DFT results

## L10 PdFe (space group P4/mmm), spins alternating (110) planes
PBEsol results
largest spin moment on one atom: 2.740 μB
energy relative to the ferromagnetic start: 310.5 meV per Fe atom
measured: PdFe (P4/mmm): ordered moment 3.01 μB (for Fe, extrapolated from room temperature to 0 K, by neutron diffraction)

## InGaPAs (space group P-4m2), -3.6% biaxial strain in the (110) plane, other dimensions held
GFN1-xTB (tight binding) results
energy relative to the unstrained cell: 32.00 meV/atom
mean in-plane stress, positive in tension: -6.370 GPa

## tetragonal ordered Ge0.75Si0.25 (space group P-4m2, tetragonal), uniaxial ε_[001] = +2%, ε⊥ = 0
PBEsol results
remark: doubtful: the gap is so narrow that the bands may be crossed or inverted
calculated band gap: 0.09 eV

## orthorhombic hafnium tantalum titanium silicide HfTaTi2Si4 (space group Pmm2, orthorhombic)
r²SCAN results
volume: 15.8 Å³/atom

## HfGeO4 (space group C2/m)
PBE0 results
calculated band gap: 6.18 eV

## trigonal ordered Ga0.5Al0.5N (space group P3m1, trigonal), +2% (0001) biaxial strain, out-of-plane dimension fixed
PBEsol+D3(BJ) results
remark: doubtful: it includes the strain energy of another functional's geometry
energy relative to the unstrained cell: -5.714 meV/atom

## GaS (gallium monosulfide), ultrathin sheet
PBE results
calculated smallest direct gap: 2.320 eV

## monoclinic YLuSi2O7 (space group C2, monoclinic), +1.6% (001) biaxial strain, out-of-plane dimension fixed
PBE results
remark: doubtful
hole mass (harmonic mean over directions): 2.551 m_e